At the r2SCAN level, the neutral Al self-interstitial (Alᵢ) in triclinic MnZnAl₄Te₈ [P1] (cell size N_atoms = 28) shows a total spin magnetic moment of the cell of 9 μ_B and a largest atomic spin magnetic moment of 4.204 μ_B.
At the PBE level, a neutral Si vacancy (V_Si) (next to 3 Si and 1 Sn) in cubic SnSi₇ [P-43m] (32-atom supercell, Si-rich conditions) shows a defect formation energy of 2.3 eV.
According to LAK, the tetragonal ScInN₂ (0 0 1) surface [I4₁/amd] (4.5 Å thick film) has an electron affinity χ of 3.5 eV.
According to PBE, the (110) surface of Li2MgCd [Fm-3m] (11.8 Å film) has a work function Φ of 3.7 eV.
According to HSE06@PBE, the (001) surface of monoclinic ZrO2 [P21/c] (5.2 Å film) has a calculated E_gap of 5.9 eV. Experimentally, bulk ZrO2 (P21/c) has a band gap of 5.5 eV.
According to HSE06@PBE, the (0001) surface of β-Si3N4 [P63/m] (7.3 Å film) has an electron affinity χ of 3.4 eV. When Si3N4 (amorphous) is measured, the electron affinity is 2.1 eV.
According to r²SCAN+D4, a neutral Sb vacancy (V_Sb) (site 1 of 3) in monoclinic BiSb₃Se₃Te₃ [Cm] (30-atom cell, chemical potentials of the pure elements) (remark: doubtful: it includes the strain energy of another functional's geometry) has a defect formation energy of 1.9 eV.
According to PBE+rVV10L, the cubic NbNiSi (1 1 0) surface [F-43m] (9.8 Å thick film) (remark: doubtful: it includes the strain energy of another functional's geometry) has a surface energy per unit area of 2.0 J/m2.